MgYPt2Si2 (space group P-3m1)
functional: PET-OMat-S (machine-learned potential)
cell volume per atom: 17.7 Å³/atom

NOBrF4 (space group I4cm), under an applied pressure of 3 GPa
functional: r2SCAN+D4
cell volume per atom: 13.2 Å³/atom

Lu2C (space group P-3m1)
functional: DFT (PBEsol)
cell volume per atom: 20.1 Å³/atom

InTaO4 (indium tantalate) (space group C2/m), uniaxial strain ∥ [010]: -0.75%
functional: HSE06 hybrid DFT
cell volume per atom: 14.1 Å³/atom
measured: unstrained InTaO4 (P2/c): volume = 11.98 Å³/atom (diffraction)

SiH3Cl (space group Cmc21), at 4 GPa
functional: PBEsol+D3(BJ)+SOC
cell volume per atom: 11.5 Å³/atom

PtRhCu2 (space group Cmmm)
functional: optB88-vdW
cell volume per atom: 13.8 Å³/atom

Cs3PS3 (space group R3m)
functional: SevenNet-l3i5 (machine-learned potential)
cell volume per atom: 37.6 Å³/atom

ordered MgSe0.4Te0.6 (space group I-4m2)
functional: r2SCAN meta-GGA
cell volume per atom: 30.6 Å³/atom

NiFe (space group C2/m)
functional: r2SCAN meta-GGA
cell volume per atom: 11.2 Å³/atom
measured: NiFe (P4/mmm): volume = 11.49 Å³/atom (diffraction)

ZrSn2S5Se (space group P3m1)
functional: sX-LDA
cell volume per atom: 22.8 Å³/atom

Sc2AlN3 (space group I4/mmm)
functional: HSE06 hybrid DFT
cell volume per atom: 10.5 Å³/atom

Cs2AuCl (space group R3m)
functional: SCAN+rVV10
cell volume per atom: 43.1 Å³/atom